First-principles data

DFT-r2SCAN run on ZnAs2 (space group P41212) finished: volume per atom = 23.3 Å^3/atom; vs lab value: ZnAs2 (P21/c): volume 23.29 Å³/atom (diffraction)
DFT-r2SCAN run on YPO4 (space group P21/c), (011) surface finished: IP = 7.44 eV